Ag₂Ga₂GeO₆ [C2/m] was studied in DFT-HSE06, where its mean atomic volume equals 13 Å3/atom.
ordered Mg₀.₂Cd₀.₈S [I4̄m2] was studied in PET-OMAD-S (machine-learned potential), where its mean atomic volume equals 24 Å3/atom.
Sc4Sb3Se [Cmmm] was studied in r2SCAN+SOC, where its mean atomic volume equals 24 Å3/atom.
chalcopyrite magnesium silicon phosphide [I4̄2d] (uniaxial strain ε = -2.25% along [001]) was studied in WC, where its mean atomic volume equals 21 Å3/atom. Measurements on unstrained MgSiP2 (I-42d) find a volume of 20.65 Å³/atom (diffraction).
BCsN₂Na₂ [I4/mmm] was studied in DFT-r2SCAN, where its mean atomic volume equals 17 Å3/atom.
Within DFT-PBEsol, Cl₆MgMo [R3̄] is found to have a mean atomic volume of 22 Å3/atom.
Within EAM (force field), L12 Co₃Ta (ε_biax = -0.75% in the (001) plane) is found to have a mean atomic volume of 12 Å3/atom. In the lab, unstrained Co3Ta (Pm-3m) shows a volume of 12.36 Å³/atom (diffraction).
Within vdW-DF3-opt1, Cd₂Hg₂SeTe₃ [P3m1] is found to have a mean atomic volume of 33 Å3/atom.
Within MACE-MPA-0 (machine-learned potential), Al₂GaIn₂P₅ [I4̄m2] is found to have a mean atomic volume of 23 Å3/atom.
Within HISS, Ca₂Pt₃Si [R3̄m] is found to have a mean atomic volume of 18 Å3/atom.
Within HSE12s, HfMnGe [P-62m] is found to have a mean atomic volume of 18 Å3/atom.
Within MS0, La₃P₃Se₂Sr₃Te [Cm] is found to have a mean atomic volume of 31 Å3/atom.
L12 Co₃Ti was studied in MACE-MPA-0 (machine-learned potential), where its mean atomic volume equals 12 Å3/atom. In the lab, it shows a volume of 11.80 Å³/atom (diffraction).
PPbSr [P4/nmm] (P = 4.5 GPa) was studied in N12, where its mean atomic volume equals 27 Å3/atom.
Au₃Bi₂Ga [I4/mmm] was studied in OFR2, where its mean atomic volume equals 23 Å3/atom.
Within vdW-DF3-opt1, AsGeLaRu₂ [I4mm] is found to have a mean atomic volume of 18 Å3/atom.